DFT results

* FeCo4Ga [P3m1]: DFT-r2SCAN ΔH_f -0.14 eV/atom
* CsCl-type strontium oxide: PBE0 ΔH_f -2.38 eV/atom [experimental value: SrO (Fm-3m): formation enthalpy -592 kJ/mol (298 K)]
* trigonal SrRhTeO6 [P312]: DFT-HSE06 ΔH_f -1.50 eV/atom
* orthorhombic K2BaCdP2 [Pmc2_1]: r2SCAN+rVV10 ΔH_f -0.72 eV/atom
* tetragonal LiLaF4 [I4_1/a]: DFT-r2SCAN ΔH_f -4.02 eV/atom
* rhombohedral CaHf3N4 [R-3m]: DFT-r2SCAN ΔH_f -1.86 eV/atom
* Zn3InO4 [I-42m]: DFT-r2SCAN ΔH_f -1.48 eV/atom
* Tb2MgTiO6 [P21/c]: r2SCANh ΔH_f -3.63 eV/atom
* MgHg4Te5 [I-4]: r2SCAN+rVV10 ΔH_f -0.32 eV/atom
* hexagonal zinc telluride [P6_3mc]: r2SCAN+rVV10 ΔH_f -0.53 eV/atom [experimental value: ZnTe (F-43m): formation enthalpy -119 kJ/mol (at 298 K)]
* Y2Te4O11 [C2/c]: PBE0 ΔH_f -1.86 eV/atom
* tetragonal Tl2ZnSnTe4 [I-42m]: r2SCAN+rVV10 ΔH_f -0.37 eV/atom
* MnFeGa2 [P4/mmm]: DFT-r2SCAN ΔH_f -0.18 eV/atom
* hexagonal SrZnGa [P6_3/mmc]: DFT-r2SCAN ΔH_f -0.41 eV/atom
* Pb2Mn2CrO9 [P-1]: r2SCAN+U ΔH_f -1.73 eV/atom
* orthorhombic Ca3AlAs3 [Pnma]: DFT-r2SCAN ΔH_f -1.27 eV/atom
* orthorhombic ScCrOSe2 [Pnma]: DFT-r2SCAN ΔH_f -1.90 eV/atom
* orthorhombic Sr3Ag4Ga4 [Immm]: DFT (LDA) ΔH_f -0.37 eV/atom
* orthorhombic TaCo5 [Cmmm]: r2SCAN+rVV10 ΔH_f -0.01 eV/atom
* monoclinic Sc3ZrN3 [C2/m]: DFT-r2SCAN ΔH_f -1.82 eV/atom
* monoclinic Ba2Pb3O8 [C2/m]: DFT-r2SCAN ΔH_f -1.69 eV/atom
* tetragonal Y4AgHg3 [I4/mmm]: r2SCAN+rVV10 ΔH_f -0.55 eV/atom
* monoclinic Rb2Zn2O3 [P2_1/c]: vdW-DF3-opt2 ΔH_f -1.46 eV/atom
* monoclinic RaMn2O(PO4)2 [C2]: r2SCAN+U ΔH_f -2.55 eV/atom
* xenotime YPO4 [I41/amd]: DFT-HSE06 ΔH_f -3.19 eV/atom
* tetragonal Mg2CdZnS4 [I-42m]: DFT-r2SCAN ΔH_f -1.27 eV/atom
* VPd [P4/mmm]: DFT-r2SCAN ΔH_f -0.22 eV/atom
* monoclinic Mo3Al2Si4 [C2]: DFT-r2SCAN ΔH_f -0.44 eV/atom
* monoclinic VSbO5 [C2/c]: r2SCAN+U ΔH_f -1.94 eV/atom
* tetragonal cadmium diarsenide [I4_122]: r2SCAN+D4 ΔH_f -0.14 eV/atom [experimental value: formation enthalpy -17.5 kJ/mol (tetragonal, 298 K)]
* tetragonal HfMo2B2 [P4/mbm]: DFT-r2SCAN ΔH_f -0.51 eV/atom
* orthorhombic NbIr [Pmma]: DFT-r2SCAN ΔH_f -0.58 eV/atom